With r²SCAN, we obtain for TaIrAuNi (I-4m2, tetragonal) a formation energy of -0.3 eV per atom. With GGA-PBEsol, we obtain for BeHgZn2S4 (R3m, rhombohedral) (+0.75% [1-100] uniaxial strain) (remark: doubtful) a mean electronic relative permittivity of 6.814 and a long-wavelength refractive index (mean over directions) of 2.610. Calculations on ZnGa2PbN4 (Pmm2, orthorhombic) with PET-OMat-S (machine-learned potential) (remark: without LO-TO splitting) yield a highest zone-center phonon frequency of 616 cm⁻¹. Calculations on CdNiOS (P4/nmm, tetragonal) with r²SCAN yield a lowest optical phonon at the zone centre (negative if imaginary) of 36.63 cm⁻¹. Calculations on Ni3Sn4 (C2/m, monoclinic) (5 GPa) with r²SCAN yield a volume of 17 Å³ per atom. As measured, Ni3Sn4 (C2/m) at ambient pressure has a volume of 17.86 Å³/atom (diffraction). Calculations on disodium sulfide (Pnma, orthorhombic) with r²SCAN yield a formation energy of -1.2 eV per atom. When Na2S (Fm-3m) is measured, the formation enthalpy is -369 kJ/mol. With HSE06+BSE, we obtain for Na3H2At (I4/mmm, tetragonal) (ε_biax = -2% in the (001) plane) a binding energy of the lowest direct exciton of 0.633 eV, an energy of the lowest bright exciton of 4.011 eV and a refractive index at 589 nm with excitons of 2.245. With WC, we obtain for PtAg3 (Pm-3m, cubic) (-1% [001] uniaxial strain) a density of states within about 0.2 eV of the Fermi level of 0.332 states/eV per atom, a mean Fermi velocity of 8.612 10⁵ m/s, an energy relative to the unstrained cell of 0.147 meV/atom and a uniaxial stress, positive in tension of -0.510 GPa. With r²SCAN, we obtain for IrIn6 (P4/mmm, tetragonal) (1 GPa) (remark: doubtful) a density of states within about 0.2 eV of the Fermi level of 0.463 states/eV per atom. With HSE, we obtain for manganese disilicide (P6422, hexagonal) (using the VSi2 cell parameters) (remark: doubtful) a lowest optical phonon at the zone centre (negative if imaginary) of 60.89 cm⁻¹. With PBEsol+D3, we obtain for Al3PAs2 (I-4m2, tetragonal) ((001) in-plane biaxial strain of +2%, no out-of-plane cell relaxation) an energy relative to the unstrained cell of 9.206 meV/atom and a mean in-plane stress, positive in tension of 3.276 GPa. Calculations on Rb2LiAlH6 (P-3m1) with PET-MAD-S 1.6 (machine-learned potential) yield a bulk modulus of 18 GPa. With r²SCAN, we obtain for AgH3N3C3O3Cl (R3m, rhombohedral) (remark: doubtful) a mean electron effective mass of 4.25 electron masses. With r²SCAN, we obtain for Ti2Cr (Cmcm) (+2.4% uniaxial strain along [010]) a volume of 15 Å³ per atom. Calculations on Pd6CuAu2Zn3 (Cmmm, orthorhombic) with r²SCAN yield a lowest optical phonon at the zone centre (negative if imaginary) of 70.57 cm⁻¹. With PET-OMat-S (machine-learned potential), we obtain for Al4PBiSb2 (P-4m2, tetragonal) a shear modulus (Hill average) of 28.29 GPa, a Young's modulus (Hill average) of 71.73 GPa, an elastic constant C11 of 95.10 GPa, an elastic constant C12 of 22.39 GPa, an elastic constant C13 of 39.14 GPa and an elastic constant C33 of 72.22 GPa. With LDA (VWN), we obtain for MgRh5 (P-62m, hexagonal) (ε_biax = +2% in the (0001) plane) a density of states within about 0.2 eV of the Fermi level of 1.263 states/eV per atom. Calculations on AlPbO3 (P-31m, trigonal) with LAK yield a hole mass (harmonic mean over directions) of 0.198 m_e. With r²SCAN, we obtain for SrCaBi2O6 (R3, rhombohedral) a volume of 15 Å³ per atom. With GGA-PBEsol, we obtain for Si5C3 (Amm2, orthorhombic) (8 GPa) a longest distance from Si to its first shell of neighbours of 1.949 Å and a change in volume of -5.544 %. With PET-OMat-S (machine-learned potential), we obtain for MgCdSSe (P3m1, trigonal) (8 GPa) a volume of 23 Å³ per atom. Calculations on BaSnTe2 (R-3m) with DFT-LDA (remark: doubtful: it includes the strain energy of another functional's geometry) yield a formation energy of -0.9 eV per atom. Calculations on 4H-Ag (P63/mmc) (+2% biaxial strain in the (0001) plane) with EAM (force field) yield a lowest optical phonon at the zone centre (negative if imaginary) of 58.06 cm⁻¹. With HSEsol, we obtain for Mg3CdS4 (P-43m, cubic) (-2.25% [001] uniaxial strain) a volume of 23 Å³ per atom. Calculations on BeHgS2 (P-4m2, tetragonal) (-1.5% [001] uniaxial strain) with HSE yield a calculated smallest direct gap of 2.036 eV. Calculations on TiPdAu (I4mm, tetragonal) (ε_biax = -1.5% in the (110) plane) with HSE yield a volume of 16 Å³ per atom. With vdW-DF, we obtain for Fe2PtPd (P4/mmm, tetragonal) ((001) in-plane biaxial strain of +2.4%, no out-of-plane cell relaxation) a net magnetic moment of 1.7 μB per atom. Calculations on LISe (R-3m, rhombohedral) with r²SCAN yield a formation energy of -1.0 eV per atom. With LDA (VWN), we obtain for NbIr2Pt (P4/mmm, tetragonal) (remark: doubtful: it includes the strain energy of another functional's geometry) an energy of mixing from NbIr3 and NbPt3 in the Pm-3m structure of 0.918 meV/atom. With PET-OMat-S+D3(BJ) (machine-learned potential), we obtain for BaAl2S2Se2 (Cccm, orthorhombic) a formation energy of -1.4 eV per atom. With HSE, we obtain for BeHg3S2Se2 (Fmm2, orthorhombic) (ε_biax = -1% in the (001) plane) (remark: without LO-TO splitting) a highest zone-center phonon frequency of 517 cm⁻¹. With GGA-PBEsol, we obtain for Li2InGaS4 (I-4, tetragonal) an elastic constant C13 of 38.14 GPa, an elastic constant C33 of 60.95 GPa, an elastic constant C44 of 28.73 GPa, a Poisson's ratio (Hill average) of 0.310, a longitudinal speed of sound in a polycrystal of 4.588 km/s and a transverse speed of sound in a polycrystal of 2.406 km/s.